Simulation summary

Within DFT (PBEsol), B1 AlN (biaxially strained by +1% in the (001) plane, cell otherwise fixed) is found to have a calculated smallest direct gap of 5.286 eV. When AlN (F-43m) is measured, the smallest direct gap is 5.93 eV (film, spectroscopic ellipsometry).
Within DD-RSH-CAM, Li6NBr3 (P-3m1) is found to have a calculated band gap of 3.99 eV.
Within hybrid DFT (HSE06), NbRuSi2 (P4/nmm) is found to have an energy of formation of -0.47 eV/atom.
Within MACE-MPA-0 (machine-learned potential), BeZnS2 (P3m1) is found to have a volume of 17.3 Å³/atom.
Within DFT (PBEsol), Ga2Ge2O7 (Fd-3m) is found to have an energy of formation of -1.62 eV/atom.
YCd2SbO6 (R3) (lattice fixed to that of YCd2BiO6) was studied in hybrid DFT (HSE06), where its mean distance to the nearest neighbour equals 2.088 Å and its mean distance from the Sb site to its 6 nearest neighbours equals 2.016 Å.
Within hybrid DFT (HSE06), Li2ClBr (P-4m2) (0.5 GPa) is found to have a calculated smallest direct gap of 6.371 eV.
Within DFT (PBEsol), CaFeOS (P2_1) (remark: doubtful: the gap is so narrow that the bands may be crossed or inverted) is found to have a calculated band gap of 0.12 eV. As measured, CaFeOS (polar hexagonal layered, CaZnOS type, P63mc) has a band gap of 1.43 eV (powder, diffuse reflectance UV-visible spectroscopy).
Within HSEsol, Co3NiFe4 (Im-3m) is found to have a volume of 11.5 Å³/atom.
Within DFT (LDA), Ti2Pd2GeSi (R3m) is found to have an energy of formation of -0.70 eV/atom.
FePdCu2 (P4mm) (+1% uniaxial strain along [100]) was studied in DFT (LDA), where its net moment equals 0.74 μB/atom.
Within DFT (r2SCAN), InGaAlN3 (P3m1) (under biaxial strain of -2% in the (11-20) plane) is found to have a strain normal to the (11-20) plane of 1.396 %.
Within AM05, AlB2-type TiB2 (P6/mmm) is found to have a lowest optical phonon at the zone centre (negative if imaginary) of 532.2 cm⁻¹.
CaCdAsH (P63mc) (+0.5% uniaxial strain along [11-20]) was studied in GAM, where its lowest optical phonon at the zone centre (negative if imaginary) equals 52.83 cm⁻¹.
Within DFT (r2SCAN), Pb4CdSTe4 (R-3m) (8 GPa) is found to have a volume of 27.9 Å³/atom.
Zr2Al3 (P4/m) was studied in hybrid DFT (HSE06), where its volume equals 18.5 Å³/atom.